With PBEsol, we obtain for SrAgSCl [P4/nmm] (+2.4% uniaxial strain along [001], other dimensions held) (remark: without LO-TO splitting) a highest phonon wavenumber at q = 0 (without LO–TO splitting) of 266 cm^-1.
With r2SCAN, we obtain for Y₂C₃N₆ [C2/m] (remark: without LO-TO splitting) a highest phonon wavenumber at q = 0 (without LO–TO splitting) of 2105 cm^-1.
Calculations on Zr₄RhCu [Cmmm] with r2SCAN (remark: without LO-TO splitting) yield a highest phonon wavenumber at q = 0 (without LO–TO splitting) of 231 cm^-1.
With r2SCAN, we obtain for Ag₂CdPbS₂Se₂ [Fmm2] (remark: without LO-TO splitting) a highest phonon wavenumber at q = 0 (without LO–TO splitting) of 267 cm^-1.
In experiments on unstrained ZnTe (zinc blende, F-43m), the highest zone-centre phonon is 177 cm⁻¹ (single crystal, 300 K, off-resonance Raman). Calculations on wurtzite ZnTe (-2.4% biaxial strain in the (10-10) plane) with PBEsol (remark: without LO-TO splitting) yield a highest phonon wavenumber at q = 0 (without LO–TO splitting) of 194 cm^-1.
With PBEsol, we obtain for Zr2RuSi2 [Immm] (remark: without LO-TO splitting) a highest phonon wavenumber at q = 0 (without LO–TO splitting) of 445 cm^-1.
Calculations on GaSb₃STe₅ [R3m] with r2SCAN+rVV10 (remark: without LO-TO splitting) yield a highest phonon wavenumber at q = 0 (without LO–TO splitting) of 220 cm^-1.
With PET-OMAD-S (machine-learned potential), we obtain for AgSb₃S₆ [C2/m] (remark: without LO-TO splitting) a highest phonon wavenumber at q = 0 (without LO–TO splitting) of 320 cm^-1.
Calculations on Cs₂Na₂SeIBr [I4mm] with MACE-MPA-0 (machine-learned potential) (remark: without LO-TO splitting) yield a highest phonon wavenumber at q = 0 (without LO–TO splitting) of 281 cm^-1.
Calculations on InSn [P4/mmm] (at 4 GPa) with PBEsol (remark: without LO-TO splitting) yield a highest phonon wavenumber at q = 0 (without LO–TO splitting) of 117 cm^-1.
Calculations on Hg₄S₃Te [R3m] with r2SCAN (remark: without LO-TO splitting) yield a highest phonon wavenumber at q = 0 (without LO–TO splitting) of 273 cm^-1.
With LDA, we obtain for Zr₂SSeTe₂ [P3m1] (at 1.5 GPa) (remark: without LO-TO splitting) a highest phonon wavenumber at q = 0 (without LO–TO splitting) of 301 cm^-1.
With PBEsol, we obtain for AlInAsBi [Pmm2] (remark: without LO-TO splitting) a highest phonon wavenumber at q = 0 (without LO–TO splitting) of 307 cm^-1.
Calculations on CuGeNO [Pmmn] with HSE06 (remark: without LO-TO splitting) yield a highest phonon wavenumber at q = 0 (without LO–TO splitting) of 912 cm^-1.
Calculations on W₂S₃Te [Pm] with r2SCAN+D3(BJ) (remark: without LO-TO splitting) yield a highest phonon wavenumber at q = 0 (without LO–TO splitting) of 418 cm^-1.
Calculations on Zr₂Sn₂PtS₁₀ [P3̄m1] with rVV10 (remark: without LO-TO splitting) yield a highest phonon wavenumber at q = 0 (without LO–TO splitting) of 340 cm^-1.